DFT results

When Pb5 S1 Se2 Te2 (space group Imm2) (uniaxially strained by +1% along [010]) is calculated with GFN1-xTB (tight binding), the volume per atom is 27.4 A^3/atom.

We ran LDA on Ga1 In1 Mn2 (space group P4/mmm) and found that its local orbital moment on the most magnetic species is 0.035 Bohr magnetons.

We ran SOGGA on Fe1 Na1 O3 (space group R-3) and found that its m_e* is 4.04 m₀.

We ran PBE+U on Ag3 Cs2 Fe1 O4 (space group Ibam) and found that its volume per atom is 20.4 A^3/atom.

When Cd5 Hg3 Se6 Te2 (space group R3m) (uniaxially strained by -0.75% along [1-100]) is calculated with r2SCAN, the elastic strain energy is 0.179 meV atom⁻¹ and the longitudinal stress in uniaxial tension (+) or compression (−) is -0.272 GPa.

We ran RPA@r²SCAN on CsK5As2 (space group P3m1) and found that its heat of formation is -0.43 eV atom⁻¹.

When Ba1 Br2 O6 (space group C2/c) is calculated with HSE06, the heat of formation is -0.66 eV atom⁻¹. In the lab, Ba1 Br2 O6 (C2/c) shows a formation enthalpy of -752.7 kJ/mol (compiled standard thermochemical table).

We ran HISS on C4H5NO4S (space group P-1) and found that its calculated direct band gap is 5.467 eV.

When Al2 In1 Sb3 (space group Imm2) (+1.5% shear, axes [010] and [100]) is calculated with MACE-MPA-0 (machine-learned potential), the elastic strain energy is 0.306 meV atom⁻¹ and the shear stress is 0.206 GPa.

We ran TM on Cu3 Ta13 (space group Amm2) and found that its average DOS within approximately ±0.4 eV of the Fermi level is 0.909 states/eV per atom.

We ran SevenNet-l3i5 (machine-learned potential) on Fe1 Hf2 Mo3 (space group R-3m) and found that its elastic tensor component C44 is 23.88 GPa, its ν_H is 0.430, its polycrystalline longitudinal elastic wave velocity v_l is 4.368 km s⁻¹, its S-wave velocity of the polycrystalline material is 1.535 km s⁻¹ and its elastic-constant Debye temperature T_D is 201.0 K.

We ran r²SCAN+rVV10 on Cu1 Ni2 Sn1 (space group P4/mmm) (constrained to the Pd2CuSn lattice) and found that its average DOS within approximately ±0.2 eV of the Fermi level is 0.587 states/eV per atom, its mean carrier speed at the Fermi energy is 4.507 10⁵ m/s and its highest spin moment of any atom is 0.000 Bohr magnetons.

We ran r2SCAN on Al8 As1 N4 P3 (space group Cm) (uniaxially strained by +1.5% along [010]) and found that its volume per atom is 15.0 A^3/atom.

When Au1 Co2 Zr2 (space group Immm) is calculated with r2SCAN, the spin polarization P close to the Fermi level is -2.08 % and the highest spin moment of any atom is 0.905 Bohr magnetons.

When La3MnSb5 (space group P63/mcm) (on the lattice of La3TiSb5) is calculated with r2SCAN, the magnetization M is 0.43 μB per atom.

We ran rVV10 on C22H17N (space group C2) and found that its volume per atom is 9.3 A^3/atom. Experimentally, it has a volume of 9.67 Å³/atom (133 K, diffraction).

We ran AM05 on P2-NaCoO2 and found that its heat of formation is -1.39 eV atom⁻¹.

When C52H32N6 (space group P-1) is calculated with rVV10, the lowest q = 0 optical phonon frequency ν_opt (minus sign if imaginary) is 36.88 cm-1.

When Hf3 Se8 V1 (space group R-3m) is calculated with HSE06+D3(BJ) (remark: doubtful), the highest spin moment of any atom is 1.765 Bohr magnetons.

We ran r2SCAN on Ca3 Hf1 O8 Sr3 (space group C2/m) (+2% axial strain along [001] at fixed cross-section) and found that its m_e* is 0.61 m₀.

When Co1 Ge1 Rh1 Ti1 (space group R3m) ((0001) plane strained biaxially by +0.8%) is calculated with HSE06, the calculated E_gap is 0.89 eV.

When orthorhombic MnCoSi ((001) plane strained biaxially by +2%) is calculated with AM05+SOC, the average DOS within approximately ±0.4 eV of the Fermi level is 0.707 states/eV per atom, the highest spin moment of any atom is 2.827 Bohr magnetons and the maximum on-site orbital magnetic moment (absolute value) is 0.030 Bohr magnetons. Experimentally, unstrained MnCoSi (TiNiSi type, Pnma) has an ordered moment of 2.6 μB (for Mn).

We ran HSE06 on a two-dimensional crystal of Mo1 S3 Se1 W1 (uniaxially strained in-plane by -2%, normal to a shortest lattice vector) (remark: doubtful) and found that its electron affinity (EA) is 4.02 eV.

When Bi2 Sc1 Se4 (space group R-3m) is calculated with HSE06 (remark: doubtful: it includes the strain energy of another functional's geometry), the heat of formation is -0.76 eV atom⁻¹.

We ran r2SCAN on Li1 Pd1 Ti8 Zn2 (space group I4/mmm) and found that its volume per atom is 16.1 A^3/atom.

When Ge3 S2 Se1 Sn1 Te1 (space group Cm) (under 0.5 GPa) is calculated with PBEsol, the volume per atom is 22.5 A^3/atom.

When Au2 Li1 Sb1 (space group P4/mmm) is calculated with PET-MAD-S 1.6 (machine-learned potential), the B_0 is 83 GPa.

We ran PBEsol on Pb5 S1 Se3 Te1 (space group R3m) and found that its heat of formation is -0.50 eV atom⁻¹.

We ran optB88-vdW on Os8Al (space group I4/mmm) and found that its average DOS within approximately ±0.2 eV of the Fermi level is 1.142 states/eV per atom.

We ran LDA on Al3 Ga5 S3 Se5 (space group P3m1) (under 4.5 GPa) and found that its m_e* is 0.44 m₀.

We ran PBEsol on TiSi2-type RuAl2 and found that its volume per atom is 13.7 A^3/atom.

When C1 Ta1 Ti2 (space group P63/mmc) (under 15 GPa) is calculated with MGGAC, the average DOS within approximately ±0.2 eV of the Fermi level is 0.751 states/eV per atom.